First-principles data

Crystal	Space group	System	Method	Remark	Result	expt.
Li-Cu-In compound LiCu3In2	P63/mmc	-	r²SCAN	doubtful: it includes the strain energy of another functional's geometry	formation energy per atom 0.06 eV/atom	-
Ca2ZrTiO6 (calcium zirconium titanium oxide)	P4mm	-	GGA-PBEsol	-	elastic stiffness c44 32.34 GPa; ν (Hill average) 0.322; aggregate compressional wave velocity VP 6.582 km s⁻¹; shear sound speed (polycrystalline) 3.370 km s⁻¹; Debye temperature from elastic constants 480.2 K	-
InGaPSb	R3m	+6.75% shear strain between [0001] and [1-100]	LDA	-	DOS near EF (about ±0.2 eV) 0.140 states/eV per atom; E_strained − E_unstrained 9.112 meV atom⁻¹; shear stress 1.575 GPa	-
CsCu2Br3 (cesium copper bromide)	Cmcm	biaxially strained by -3.6% in the (001) plane	GGA-PBE	-	calculated bandgap energy 1.69 eV	unstrained CsCu2Br3 (Cmcm): optical gap = 3.89 eV (powder, photoluminescence excitation peak at room temperature)
Ag-Cu-In compound Ag5CuIn2	Pm	-	LAK	-	DOS near EF (about ±0.2 eV) 0.301 states/eV per atom	-
ScGaAlN3 (scandium gallium aluminum nitride)	Cc	-	GGA-PBEsol	-	average electron effective mass 1.12 mₑ	-
Mn2CdSiO5	P4/nmm	-	r²SCAN	-	calculated lowest unoccupied minus highest occupied band energy on the Brillouin-zone sampling grid (can exceed the band gap, 0 if smaller than 0.1 eV) 1.18 eV	-
SiGe3O8	C2	under uniaxial strain of +3% in the [100] direction	PBE0	-	calculated bandgap energy 6.44 eV	-
GaIn2AsSb2	Imm2	-	r²SCAN	-	a 4.421 Å; b-axis length 13.33 Å; cell parameter along the c axis 6.258 Å; mass per unit volume 5.563 g cm⁻³; average nearest-neighbor distance 2.622 Å; minimum distance from In to its nearest neighbors 2.650 Å	-
tetragonal TiPbO3	P4mm	-	GGA-PBEsol	-	harmonic average of the effective mass of holes over crystal directions 0.480 mₑ	-
HfSnS2Te2	-	sheet	r²SCAN	-	DOS near EF (about ±0.2 eV) 0.237 states/eV per atom	-
Sc4InN5 (scandium indium nitride)	Immm	-	PET-OMat-S+D3(BJ) (machine-learned potential)	-	bulk modulus B 199 GPa	-
BaCaVO4 (barium calcium vanadium oxide)	I4mm	(100)-plane biaxial strain: +3%, cell clamped out of plane	GGA-PBEsol	-	average nearest-neighbor distance 2.103 Å; minimum distance from Ca to its nearest neighbors 2.455 Å; maximum first-shell bond length around calcium 2.970 Å	-
B2 TiZn	Pm-3m	-	r²SCAN	-	formation energy per atom -0.23 eV/atom	-
HfTiN (hafnium titanium nitride)	Cmmm	under uniaxial strain of +1.2% in the [001] direction	GGA-PBEsol	-	calculated bandgap energy 0.00 eV	-
fluorite-type CoSi2	-	-	GGA-PBE	-	lowest Γ-point phonon frequency excluding acoustic modes (imaginary reported as negative) 325.6 cm-1	-
CoPdTe2Se2	P2/m	-	r²SCAN	-	DOS near EF (about ±0.2 eV) 0.331 states/eV per atom	-
Pt4NaKSe3S3	Cm	biaxially strained by +1.6% in the (001) plane	PET-OMAD-S+D3(BJ) (machine-learned potential)	-	volume 21.2 Å³ per atom	-
Fe-Co-Pt-Ni compound Fe2Co2PtNi	Amm2	-	revPBE	-	magnetic moment per atom 1.63 μB per atom	-
Mn2Ir4HgGe (manganese iridium mercury germanide)	R-3m	biaxially strained by +3% in the (0001) plane	GGA-PBEsol	-	magnetic moment per atom 1.02 μB per atom	-
In2PAs	P3m1	-	HSE06@PBE	-	calculated bandgap energy 0.91 eV	-
CuInF2Cl2	P4mm	-	PBE+D3(BJ)	-	mass per unit volume 4.691 g cm⁻³; average nearest-neighbor distance 2.275 Å; a 3.621 Å; ⟨d⟩ from the In site to its 4 NNs 2.083 Å	-
Al2In2PAs3	R3m	-	LDA	-	formation energy per atom -0.32 eV/atom	-
Ge2S3Se	P3m1	-	SevenNet-l3i5+D3(BJ) (machine-learned potential)	-	bulk modulus B 38 GPa	-